Pd2PtNiSi4 (space group Pm)
functional: r²SCAN
mean distance between the palladium site and the 10 closest atoms: 2.651 Å

Ti3Mo3Al2C4 (space group P3m1), -1% biaxial strain in the (10-10) plane
functional: PBE
calculated energy band gap: 0.00 eV

rhombohedral V3MnLi2O8 (space group R3m), at a pressure of 2 GPa
functional: PBE
remark: doubtful: the gap is so narrow that the bands may be inverted
hole effective mass (harmonic mean over directions): 2.315 m0

ilmenite-type SnMgO3
functional: PBE
remark: without LO-TO splitting
top zone-centre optical mode: 599 cm^-1

trigonal Al3NiPt (space group P3m1)
functional: PBEsol
mean atomic volume: 14.7 Å³/atom

tetragonal KHF2 (space group I4/mcm), +1.5% strain along the [100] axis, no transverse cell relaxation
functional: PBE
remark: doubtful
hole effective mass (harmonic mean over directions): 4.698 m0

Ag2CuSn (space group P21/m), +4.5% biaxial strain in the (100) plane
functional: LDA
electronic DOS g(EF): 0.261 states/eV per atom
strain-induced change in total energy: 22.30 meV atom⁻¹
mean in-plane stress (negative in compression): 4.317 GPa

β-BiI (space group C2/m), biaxial ε∥ = +4.5%, (001) plane
functional: PBE+D3(BJ)
calculated energy band gap: 0.33 eV
experiment: BiI (C2/m): band gap 0.12 eV (at 316 K, by angle-resolved photoemission, on a single crystal)

orthorhombic CdCoO3 (space group Pnma)
functional: PBE
calculated energy band gap: 0.00 eV

B2 AlCo
functional: PBE
electronic DOS in a window of about ±0.2 eV centered on the Fermi energy: 0.452 states/eV per atom
average band velocity magnitude at EF: 3.060 10⁵ m/s
maximum site-projected spin moment: 0.000 μB

hexagonal ordered GaSe0.5S0.5 (space group P-6m2)
functional: revPBE+D3(BJ)
hole effective mass (harmonic mean over directions): 0.314 m0

monoclinic ordered Sn0.25Ge0.75O2 (space group C2)
functional: PBEsol
D_calc: 4.228 g/cm³
nearest-neighbor distance averaged over all atoms: 1.774 Å
cell length a: 6.954 Å
lattice parameter b: 6.964 Å
c: 7.536 Å
conventional unit-cell parameter β: 90.14 deg

L12 PdCu3 (space group Pm-3m), -1.5% biaxial strain in the (001) plane
functional: PBEsol
mean atomic volume: 12.1 Å³/atom
experiment: unstrained PdCu3 (Pm-3m): volume 12.56 Å³/atom (diffraction)

rhombohedral ordered Cd0.5Zn0.5GeO3 (space group R3), lattice parameters set to CdZnSn2O6 values
functional: HSE06@PBE
calculated Eg^dir: 2.504 eV

monoclinic ordered Ge1.5Si1.5N4 (space group Pm), -3% uniaxial deformation along [001]
functional: PBEsol
electron band mass: 0.37 m0

cubic NbHf3O8 (space group Pm-3m), biaxial ε∥ = +1.5%, (001) plane
functional: r²SCAN
strain-induced change in total energy: 8.861 meV atom⁻¹
mean in-plane stress (negative in compression): 9.281 GPa